Simulation summary

We ran GGA-PBE on V_B^{×} in cristobalite-like AsBO4 (30-atom host supercell) and found that its mean outward relaxation of the nearest neighbours around the defect is -0.073 Å and its maximum atomic displacement in the host lattice is 0.732 Å.
We ran GGA-PBE on Si_B in hexagonal BMg3N3 (on 1 of 8 sublattice sites) and found that its substitution energy is 2.68 eV.
When GeS2Se2Si [P1] is calculated with LDA (remark: doubtful), the hole effective mass mh* harmonically averaged over directions is 0.460 m₀.
When the (100) surface of BaCuNiAs2 [I-4m2] (8.4 Å film) is calculated with LDA, the density of states N(E) averaged over approximately EF ± 0.2 eV is 0.743 states/eV per atom.
We ran GGA-PBE on Zn_In in Cu3InO2 [R-3m] (on 1 of 4 sublattice sites) and found that its density of states N(E) averaged over approximately EF ± 0.4 eV is 0.152 states/eV per atom.
We ran r²SCAN on a (010) slab of AsGa3Sb2 [Imm2] (12.7-Å-thick slab) and found that its electron affinity (EA) is 4.20 eV.
We ran PBE0@PBE on quartz-type GaO4P and found that its calculated energy gap is 7.36 eV. Experiment gives it a band gap of 7.1 eV.
We ran rev-vdW-DF2 on GaGeSbSnTe5 [P3m1] (remark: doubtful: it includes the strain energy of another functional's geometry) and found that its mixing energy relative to Ge2SbGaTe5 and Sn2SbGaTe5 in the P3m1 structure is 3.252 meV per atom.